{"formula": "GaBAsSb", "sg": "#160", "xc": "GGA-PBE", "elastic stiffness constant C13 [GPa]": 27.76, "elastic stiffness constant C33 [GPa]": 175.4, "elastic stiffness constant C44 [GPa]": 46.61, "Poisson's ratio ν_H in the Hill approximation": 0.202, "empirical Vickers hardness estimate [GPa]": 8.336, "v_L (polycrystal) [km/s]": 5.201}
{"formula": "LaMg₂PO₂", "sg": "#139", "xc": "SevenNet-l3i5 (machine-learned potential)", "V/N [A^3/atom]": 16.7}
{"formula": "Bi₂S₃", "sg": "#166", "case": "-0.75% biaxial strain in the (0001) plane", "xc": "PET-MAD-S 1.6+D3(BJ) (machine-learned potential)", "V/N [A^3/atom]": 25.8, "lab value": "unstrained Bi2S3 (Pnma): volume = 24.91 Å³/atom (diffraction)"}
{"formula": "Mo₃WS₈", "case": "freestanding sheet, +3% uniaxial strain along a shortest lattice vector", "xc": "HSE06@PBE", "valence band maximum below the vacuum level [eV]": 5.99}
{"formula": "Cd₃F₂Br₂Cl₂", "sg": "#69", "case": "+1% uniaxial strain along [001], other dimensions held", "xc": "GGA-PBE", "mean NN distance [Å]": 2.410, "shortest F–neighbor distance in the first coordination shell [Å]": 2.155, "maximum first-shell F–neighbour separation r_max [Å]": 2.155}
{"formula": "TiSiO₄", "sg": "#3", "case": "+3% uniaxial strain along [001]", "xc": "rigid-ion Morse (force field)", "minimum optical phonon frequency ω_min at the Γ point (imaginary modes negative) [cm^-1]": 35.27}
{"formula": "SnTiBa₂O₆", "sg": "#225", "xc": "HSE", "calculated E_gap [eV]": 4.30}
{"formula": "BiSnCuAg", "sg": "#156", "xc": "PET-OMat-S (machine-learned potential)", "elastic stiffness constant C44 [GPa]": 18.60, "Poisson's ratio ν_H in the Hill approximation": 0.382, "v_L (polycrystal) [km/s]": 2.868, "transverse wave speed c_T in a polycrystalline solid [km/s]": 1.253, "Θ_D (elastic) [K]": 147.8}
{"formula": "AgCuHgI4", "sg": "P222", "case": "+2.4% biaxial strain in the (100) plane, other dimensions held", "xc": "SevenNet-l3i5 (machine-learned potential)", "minimum optical phonon frequency ω_min at the Γ point (imaginary modes negative) [cm^-1]": 28.52}
{"formula": "WMoNa₄O₈", "sg": "#216", "case": "-1.2% uniaxial strain along [110]", "xc": "HSE06@PBE", "calculated E_g^dir [eV]": 6.413}
{"formula": "GeSb₂SeTe₃", "case": "freestanding sheet, -2.4% biaxial strain in its plane", "xc": "GGA-PBEsol", "remark": "doubtful", "valence band maximum below the vacuum level [eV]": 4.74}
{"formula": "hexagonal Rb₃Sb", "sg": "#194", "case": "-4.5% uniaxial strain along [1-100]", "xc": "GGA-PBE", "V/N [A^3/atom]": 49.8}